- Ir3In2Al (P4/mmm), +1.2% biaxial strain in the (001) plane: r2SCAN+SOC density of states within about 0.2 eV of the Fermi energy 0.310 states/eV per atom, elastic strain energy 3.169 meV/atom, average of the two in-plane principal stresses (tension taken as positive) 2.738 GPa
- LiYSe2 (P4/mmm), on the lattice of LiYS2: DFT-PBEsol density of states within about 0.2 eV of the Fermi energy 0.141 states/eV per atom
- ScHfZr2 (P4/mmm): DFT (LDA) density of states within about 0.2 eV of the Fermi energy 1.413 states/eV per atom, mean Fermi velocity ⟨v_F⟩ 3.491 10⁵ m/s
- tetragonal Cu2GaZn3 (P-4m2, tetragonal): DFT (r2SCAN) density of states within about 0.2 eV of the Fermi energy 0.307 states/eV per atom, direction-averaged ω_p 9.021 eV, intraband plasma frequency ω_p (E ∥ ab) 9.123 eV, ħω_p,c 8.815 eV, direction-averaged resistivity scaling figure of merit (ρ_0λ) 7.473 10⁻¹⁶ Ω m², basal-plane ρλ 7.331 10⁻¹⁶ Ω m²
- orthorhombic MnCo4Al2In (Pmmm, orthorhombic): WC density of states within about 0.2 eV of the Fermi energy 0.551 states/eV per atom, spin polarization P close to the Fermi level 49.34 %, highest spin magnetic moment among all atomic sites 2.633 μB
- cubic calcium ferrate(IV), in the unit cell of SrFeO3: rSCAN density of states within about 0.2 eV of the Fermi energy 0.163 states/eV per atom, spin polarization P close to the Fermi level 16.67 %, highest spin magnetic moment among all atomic sites 3.370 μB [experiment: CaFeO3 (Pnma): ordered moment 3.5 μB (for Fe, the larger of two Fe moments, in a spiral model, at 15 K, by neutron diffraction, on a powder)]
- rhombohedral CoAuAg2 (R3m, rhombohedral), in the unit cell of PtAuAg2: hybrid DFT (HSE06) density of states within about 0.2 eV of the Fermi energy 0.275 states/eV per atom, spin polarization P close to the Fermi level -13.85 %, highest spin magnetic moment among all atomic sites 2.000 μB
- trigonal TaWS2Se2 (P3m1, trigonal), +2% equibiaxial strain in (0001): HLE17 density of states within about 0.2 eV of the Fermi energy 0.514 states/eV per atom